[PBE] Gd2BaO4 in Cmcm, no. 63: D_calc = 7.34 g/cm^3, E_compound − E_competing phases = 34 meV per atom, E_coh per atom = 6.28 eV/atom
[r2SCAN+rVV10] Mg2Al2SbSe5 in R-3m: first-step mass loss due to Se release = 19.1 %
[r²SCAN] AlNaK2N2 in Ibam, no. 72: magnetization M = 0.0 Bohr magnetons per atom
[r2SCAN+rVV10] Rb2S in I41/amd: volume per atom = 54 A^3/atom [expt.: Rb2S (Fm-3m): volume = 37.31 Å³/atom (diffraction)]
[r2SCAN+rVV10] RbAuSeO4 in P21/m: D_calc = 5.70 g/cm^3, E_compound − E_competing phases = 69 meV per atom, E_coh per atom = 3.62 eV/atom
[PBEsol] ThCr2Si2-type Co2SrSi2: volume per atom = 16 A^3/atom
[PBE] MnLaSi in P4/nmm, no. 129: volume per atom = 21 A^3/atom
[HSE06] YLiGeO4 in Pnma, no. 62: volume per atom = 13 A^3/atom